First-principles data

formula & symmetry & case & measured & theory & remark & result \\
\hline
tetragonal Mn₃Ge & #139 & - & ordered moment 1.7 μB (D0_22, for Mn, 298 K, composition Mn3.4Ge, site II, alternative solution) & DFT (PBEsol) & - & D(E) averaged from about 0.2 eV below to about 0.2 eV above E_F 0.626 states/eV per atom; mean Fermi velocity ⟨v_F⟩ 2.731 10⁵ m/s; spin polarisation near the Fermi level -53.94 %; maximum atom-resolved spin moment 2.635 Bohr magnetons \\
triclinic C₁₂H₁₆Cl₂AuN₄O₂ & #2 & biaxially strained by +0.8% in the (001) plane & - & r2SCAN+D3(BJ) & - & lattice parameter along the a axis 3.828 Å; b lattice parameter 7.981 Å; unit-cell edge length c 12.38 Å; ρ 2.294 g/cc; average nearest-neighbor distance 1.243 Å; minimum first-shell coordination distance d_min of Cl 2.519 Å \\
double perovskite LiLa₂RuO₆ & - & biaxially strained by +1.2% in the (001) plane & - & DFT (PBEsol) & doubtful: the gap is so narrow that the bands may be inverted & CBM effective mass 1.38 m_0 \\
orthorhombic hafnium silicate & #65 & biaxially strained by +2.4% in the (010) plane & - & DFT (r2SCAN) & doubtful: two programs disagree under PBEsol & elastic strain energy 27.21 meV/atom \\
cubic Mg₄Au₈Al₃Si & #221 & - & - & OFR2 & - & computed bandgap energy 0.00 eV \\
MnCoZrSi2 & I-4m2 & - & - & MACE-MPA-0 (machine-learned potential) & without LO-TO splitting & highest Γ-point phonon frequency 417 1/cm \\
tetragonal WRu₈ & #139 & - & - & DFT (PBEsol) & - & lowest Γ-point phonon frequency excluding acoustic modes (imaginary reported as negative) 122.7 1/cm \\
orthorhombic Ca₂ZrSnO₆ & #25 & - & - & HISS & - & CBM effective mass 0.43 m_0 \\
monoclinic MgCdZn₄S₆ & #8 & - & - & hybrid DFT (HSE06) & - & lattice parameter along the a axis 6.794 Å; b lattice parameter 11.77 Å; unit-cell edge length c 6.385 Å; ρ 3.842 g/cc; average nearest-neighbor distance 2.375 Å; ∠(a, c) of the conventional cell 90.04 degrees \\
AlN & Fm-3m & +1.5% uniaxial strain along [001] & AlN (F-43m): smallest direct gap 5.93 eV (film, spectroscopic ellipsometry) & WC & - & computed E_g (direct) 5.622 eV \\
triclinic K₂In₂IBr₅ & #1 & - & - & hybrid DFT (HSE06) & - & computed bandgap energy 2.09 eV \\
trigonal VFeGaC & #164 & - & - & DFT (PBEsol) & - & D(E) averaged from about 0.2 eV below to about 0.2 eV above E_F 0.589 states/eV per atom; spin polarisation near the Fermi level -54.92 %; maximum atom-resolved spin moment 1.313 Bohr magnetons; MCA energy (positive for easy-axis anisotropy) -0.005 meV/atom; K_u -0.067 MJ/m³; orbital moment m_orb of the most strongly magnetic element 0.014 Bohr magnetons \\
trigonal Ir₅Ni₂Ge₄ & #156 & - & - & MACE-MPA-0 (machine-learned potential) & - & formation enthalpy -0.08 eV per atom \\
tetragonal SrNi₂Ga₂ & #139 & - & - & DFT (r2SCAN) & - & ρ 6.299 g/cc; average nearest-neighbor distance 2.551 Å; lattice parameter along the a axis 4.157 Å; unit-cell edge length c 10.51 Å; mean distance d_avg of the 4 nearest atoms from the Ga site 2.363 Å \\
tetragonal La₂Ni₄PdSi₃ & #115 & - & - & SevenNet-l3i5 (machine-learned potential) & - & G_Hill 26.30 GPa; VRH Young's modulus 73.53 GPa; c11 157.5 GPa; c12 87.50 GPa; c13 106.9 GPa; c33 164.3 GPa \\
orthorhombic La₄GeSi₃ & #25 & +1.5% (001) biaxial strain, out-of-plane dimension fixed & - & hybrid DFT (HSE06) & - & computed bandgap energy 0.00 eV \\
tetragonal MnPd₂Ga & #139 & - & - & DFT (PBEsol) & - & D(E) averaged from about 0.2 eV below to about 0.2 eV above E_F 0.330 states/eV per atom; mean Fermi velocity ⟨v_F⟩ 5.496 10⁵ m/s; spin polarisation near the Fermi level -10.44 %; maximum atom-resolved spin moment 3.664 Bohr magnetons; MCA energy (positive for easy-axis anisotropy) -0.118 meV/atom; K_u -1.345 MJ/m³ \\
tetragonal HfSnO₄ & #115 & - & - & DFT (PBEsol) & - & mean atomic volume 11.2 Å^3/atom \\
cubic Rb₂LiScH₆ & #225 & - & - & DFT (PBEsol) & without LO-TO splitting & highest Γ-point phonon frequency 1314 1/cm \\
monoclinic Li₂Al₂SiS₆ & #9 & constrained to the Li₂Ga₂SiS₆ lattice & - & DFT (PBEsol) & - & CBM effective mass 0.41 m_0 \\
cubic Ti₆In₂O & #225 & - & - & DFT (r2SCAN) & - & ρ 6.102 g/cc; average nearest-neighbor distance 2.343 Å; lattice parameter along the a axis 8.340 Å; minimum distance from In to any other atom 2.950 Å \\
tetragonal AgZnNbO₄ & #82 & biaxially strained by +0.75% in the (001) plane & - & SG4 & - & computed bandgap energy 1.98 eV \\
trigonal V₄ZrS₁₀ & #164 & biaxially strained by -1% in the (0001) plane & - & r2SCAN+rVV10 & - & mean atomic volume 18.3 Å^3/atom \\
tetragonal SrLiZnAs₂ & #119 & - & - & DFT (r2SCAN) & - & formation enthalpy -0.86 eV per atom \\